DFT-r2SCAN gives KAsF6 (space group R-3) (remark: doubtful) a directionally averaged hole effective mass (harmonic mean) of 8.249 m_0. DFT-PBEsol predicts that ZrO2 (space group P4_2/nmc) (ε = +3.6% along [110], all other strain components zero) has a calculated lowest direct bandgap of 3.739 eV. Experimentally, ZrO2 (tetragonal, P42/nmc) has a smallest direct gap of 5.87 eV (film, nanostructure, 5 nm layers in Al2O3 nanolaminate, Al2O3 absorption subtracted, optical transmission and reflection). r2SCAN+rVV10 gives ScHO2 (space group Cmc2_1) (at p = 6 GPa) an average electron effective mass of 1.61 m_0. GFN1-xTB (tight binding) gives ordered Sn0.25Si0.75 (space group P-4m2) a cell volume per atom of 24 Å3/atom. DFT-r2SCAN gives B4 MgO ([0001] axis strained uniaxially by +1.6%) a calculated lowest direct bandgap of 4.264 eV. When unstrained MgO (magnesia, Fm-3m) is measured, the band gap is 7.8 eV. PET-OMat-S+D3(BJ) (machine-learned potential) predicts that SrCu2B2O6 (space group I4/mcm) (remark: not the ground state) has a cell volume per atom of 12 Å3/atom. As measured, it has a volume of 12.25 Å³/atom (diffraction). DFT-PBEsol predicts that ordered AlP0.5As0.5 (space group Pmn2_1) (-0.8% (001) biaxial strain) has a cell volume per atom of 21 Å3/atom. DFT-PBE gives Pd3CuSn4 (space group P-3m1) (same cell size and shape as Au3CuSn4) a near-Fermi-level density of states (DOS, window half-width ≈ 0.2 eV) of 0.568 states/eV per atom. DFT-PBE predicts that In2AlN3 (space group Cmc2_1) (+1% (001) biaxial strain) has a strain-induced change in total energy of 2.273 meV per atom and an average in-plane stress (tensile positive) of 2.823 GPa. DFT-PBE gives hexagonal-diamond Ge ([11-20] axis strained uniaxially by +2.4%) (remark: without LO-TO splitting) a highest optical phonon frequency at Γ of 269 1/cm. In the lab, unstrained Ge (4-layer polytype, P63/mmc) shows a highest zone-centre phonon of 299 cm⁻¹ (powder, Raman). r2SCAN+rVV10 gives AlScO3 (space group Pm-3m) a cell volume per atom of 9 Å3/atom. In the lab, AlScO3 (Pnma) shows a volume of 9.30 Å³/atom (diffraction). DFT-PBEsol predicts that ScInGaN3 (space group P3m1) has a cell volume per atom of 11 Å3/atom. PET-OMAD-S (machine-learned potential) gives Ag (space group Fm-3m) (+3.6% uniaxial strain along [110]) a strain-induced change in total energy of 5.975 meV per atom and a σ_uniaxial (tensile > 0) of 3.012 GPa. AM05 gives CdPbBi2 (space group P-4m2) (at p = 2 GPa) a near-Fermi-level density of states (DOS, window half-width ≈ 0.2 eV) of 0.247 states/eV per atom and a Fermi-surface average of vF of 5.259 10⁵ m/s. rev-vdW-DF2 predicts that Ti2CSe2 (space group I4/mmm) has a near-Fermi-level density of states (DOS, window half-width ≈ 0.2 eV) of 0.567 states/eV per atom. PET-MAD-S 1.6 (machine-learned potential) gives IrWS (space group Pmn21) (remark: doubtful: it relaxed to a cell whose proportions differ from the given one's by over 8%; without LO-TO splitting) a highest optical phonon frequency at Γ of 407 1/cm.